With HSE06, we obtain for trigonal ordered Si0.5Sn0.5 in P3m1 (under biaxial strain of -1.5% in the (0001) plane) a theoretical minimum direct band gap of 1.042 eV.
Calculations on rhombohedral ordered In0.5Ga0.5N in R3m ((0001) plane strained biaxially by +2.25%, remaining dimensions unchanged) with revPBE+D3 (remark: doubtful: the gap is so narrow that the bands may be crossed or inverted) yield a theoretical minimum direct band gap of 0.128 eV. Experimentally, In0.5Ga0.5N (alloy, wurtzite, P63mc) has a band gap of 1.75 eV (film, 295 K, optical absorption).